Simulation summary

* Sr2NCl (space group R-3m): DFT (r2SCAN) mass density 4.051 g cm⁻³, average nearest-neighbor distance 2.743 Å, unit-cell edge length a 3.889 Å, unit-cell edge length c 21.10 Å, average distance from the Sr site to its 3 nearest neighbors 2.615 Å; vs observed: a = 3.889, c = 20.898 Å (diffraction)
* Cs₃F₂I (space group P-3m1, #164): hybrid DFT (HSE06) ΔHf -2.33 eV per atom
* LaMgAg₂In₂ (space group P-3m1, #164): optB86b-vdW density of states within about 0.2 eV of the Fermi energy 0.602 states/eV per atom
* Nb₂VBi (space group P4/mmm, #123): hybrid DFT (HSE06) cell volume per atom 18.3 Å³/atom
* La₃P₂S (space group P-3m1, #164): hybrid DFT (HSE06) ΔHf -2.04 eV per atom
* KAgHfF₆ (space group P312, #149): EV93 CBM effective mass 0.72 m_0
* C₂H₃AuClN (space group P2₁/m, #11): DFT-LDA ΔHf -0.10 eV per atom
* ZnPI (space group Cmcm, #63): r2SCAN+D3(BJ) ΔHf -0.52 eV per atom
* Zn₅Se₃Te₂ (space group R3m, #160): PET-OMAD-S (machine-learned potential) (remark: without LO-TO splitting) highest phonon wavenumber at q = 0 (without LO–TO splitting) 231 1/cm
* MnCuN (space group P4/nmm, #129), at 12 GPa: DFT (r2SCAN) magnetic moment per atom 1.10 μ_B/atom
* Ag2HgZrS2TeSe (space group P1): DFT (PBEsol) cell volume per atom 26.4 Å³/atom
* LaRhNiZn (space group R3m, #160): DFT (PBEsol) cell volume per atom 18.5 Å³/atom